CuRb<sub>2</sub>Cl<sub>2</sub>Br<sub>2</sub> [P2<sub>1</sub>/c], substitutional Ag on the Cu site, site fraction 1/4 / MS-PBEl (remark: doubtful: the moment doesn't fit the electron count, so bands are partly filled on this k-mesh) / calculated max. energy gap near E<sub>F</sub> 2.922 eV / calculated E<sub>gap</sub> (HOMO-LUMO) 0.000 eV [measured: undoped CuRb2Cl2Br2 (Cmce): optical gap = 1.88 eV (powder, called the band gap by the source)]
Al<sub>4</sub>Ni<sub>2</sub>PtCo [I4/mmm], neutral Pt-on-Ni antisite, 32-atom supercell, referenced to the pure elements / SCAN+rVV10 (remark: doubtful: it includes the strain energy of another functional's geometry) / E<sub>form</sub> -1.11 eV
Sn<sub>3</sub>HfS<sub>5</sub>Se<sub>3</sub> [Pm], neutral S vacancy (site 2 of 5), 36 atoms/cell / HSE06+D3(BJ) / calculated E<sub>gap</sub> (HOMO-LUMO) 0.000 eV
AgPt<sub>5</sub>Mg<sub>6</sub>, (001)-oriented film, ~14 Å thick ({101} of the parent tetragonal lattice) / DFT (PBEsol) / lattice constant a 4.650 Å / b lattice parameter 5.901 Å / average nearest-neighbour interatomic distance 2.693 Å / thickness between the outermost atoms 11.75 Å
Nb<sub>2</sub>La<sub>2</sub>Ca<sub>3</sub>BaO<sub>12</sub> [Pm] / HSE06 hybrid DFT (remark: doubtful: the cell and its end members may not have kept one structure) / E<sub>mix</sub> (ref. Ba<sub>2</sub>LaNbO<sub>6</sub> and Ca<sub>2</sub>LaNbO<sub>6</sub>, both C2/m) 18.30 meV atom⁻¹
Bi<sub>2</sub>PdY<sub>6</sub> [P31m], neutral Bi vacancy, 27-atom supercell, referenced to the pure elements / DFT (PBEsol) / E<sub>form</sub> 3.42 eV
ZrTi2V2N5 [I4/mmm], (110) surface, 4.2 Å film / r2SCAN+rVV10 / E<sub>surf</sub> 1.56 J/m^2
CdAs<sub>2</sub> [I4<sub>1</sub>22] / DD-PBE0 / calculated max. energy gap near E<sub>F</sub> 0.707 eV / calculated E<sub>gap</sub> (HOMO-LUMO) 0.707 eV [measured: band gap = 1.0 eV (298 K)]